compound  space group  system  theory  result  observed
Nb3As2Te2  P-3m1  -  r2SCAN meta-GGA  logarithmic mean energy of the phonons that couple in r2SCAN 11.3 meV; London penetration depth without defects in r2SCAN 105 nm; coherence length without defects in r2SCAN 51 nm; spread of the superconducting gap over the Fermi surface in r2SCAN 60 %; product of λ and the phonons' mean square energy in r2SCAN 194 meV²  -
LiBiS2  Cmcm  -  HSEsol  net magnetic moment 0.00 μB per atom  -
Y6ScS8  Fm-3m  -  r2SCAN meta-GGA  volume 22.1 Å³ per atom  -
zinc-blende BP  F-43m  temperature: 300  r2SCAN meta-GGA  lattice thermal conductivity in its best direction at 300 K by the Boltzmann equation in r2SCAN 469.38 W/(m K); mean lattice thermal conductivity with one isotope of each element at 300 K by the Boltzmann equation in r2SCAN 522.78 W/(m K); share of the heat-carrying phonons' scattering that is by four-phonon collisions at 300 K by the Boltzmann equation in r2SCAN 2.0 %; free path beyond which half of the heat is carried at 300 K by the Boltzmann equation in r2SCAN 633.1 nm; lattice thermal conductivity along a at 300 K by the Boltzmann equation in r2SCAN 469.38 W/(m K); lattice thermal conductivity along b at 300 K by the Boltzmann equation in r2SCAN 469.38 W/(m K)  thermal conductivity 490 W/(m K) (295 K, time-domain thermoreflectance)
Tb4Ti3O12  R-3  -  r2SCAN meta-GGA  density 7.50 g/cm³  -
HfTeS  P2/m  (30-1) face  r²SCAN+rVV10  surface energy 0.24 J/m²  -
Cs2Te2S  Pnma  (011) face  r²SCAN+rVV10  surface energy 0.23 J/m²  -
Ti3MnB8  P6/mmm  -  r2SCAN meta-GGA  largest atomic moment 2.84 μB; magnetisation 0.00 T; size of the spin polarisation at Fermi level 0.00 %; lead of parallel spins over the best other order -6 meV per magnetic atom  -
LaAl4Sb5  P3m1  gap: HSE06, wavelength: 365, period: 100, width: 30, height: 150  Meep, on r²SCAN  wire-grid extinction ratio at 365 nm 37.8 dB; wire-grid transmittance at 365 nm 58 %  -
BaTa6O16  Amm2  -  r²SCANh  formation energy -3.17 eV per atom  -
Cs3InAs2  P2_1/c  -  r²SCAN+rVV10  volume 41.0 Å³ per atom  -
orthorhombic CuNb2O6  -  -  Meep, on r²SCAN+U with the gap of HSE06  wire-grid extinction ratio at 193 nm 36.1 dB; wire-grid transmittance at 193 nm 21 %  -